α-SnSe in Pnma, No. 62, freestanding sheet, 1L | HSE06@PBE | ionization potential: 4.7 eV [observed: SnSe (orthorhombic (GeS-type, Pnma)): ionisation energy 4.92 eV ((100) face, XPS secondary cut-off)]
Ni2GeSi in P21/m | DFT-PBE (remark: doubtful: it includes the strain energy of another functional's geometry) | ΔE_f: -0.3 eV per atom
HfWO4 in Cmmm, (100) surface, 6.8 Å film | DFT (LDA) | mean density of states in a window of roughly ±0.2 eV centred on E_F: 0.314 states/eV per atom
PbSnSTe in R3m, (11-20) surface, 4.3 Å film | DFT-PBE | ionization potential: 4.5 eV
(111) cubic SrF2 surface in Fm-3m, No. 225, film thickness 6.6 Å | DFT-PBEsol | ionization potential: 7.7 eV [observed: SrF2 (Fm-3m): ionisation energy 10.96 eV (printed as work function, counted from valence band top)]
(100) monoclinic niobium rhenium germanide NbReGe4 surface in C2/m, No. 12, film thickness 4.1 Å | DFT-PBEsol | surface energy σ: 1.5 J/m²
Ga2SeS in P63mc, sheet, 2 layers | SevenNet-0+D3(BJ) (machine-learned potential) | cleavage energy: 0.3 J/m²
iridarsenite (IrAs2), (010) face, film thickness 9.1 Å | MACE-MPA-0+D3(BJ) (machine-learned potential) | surface energy σ: 1.8 J/m²
ZrN, (10-10) film, about 8 Å thick, with Ta for the outermost Zr | rev-vdW-DF2 | mean density of states in a window of roughly ±0.2 eV centred on E_F: 0.302 states/eV per atom
WMo2, (001) film, about 13 Å thick ({110} on the underlying cubic axes) | DFT (LDA) | mean density of states in a window of roughly ±0.2 eV centred on E_F: 0.753 states/eV per atom
monoclinic W2MoS4Se2 in Cm, No. 8 | PBE+D3(BJ) (remark: doubtful) | conduction-band effective mass: 0.57 m₀
InAlSb2 in P3m1, (11-20) surface, 11.2 Å film | DFT-PBEsol | EA: 4.0 eV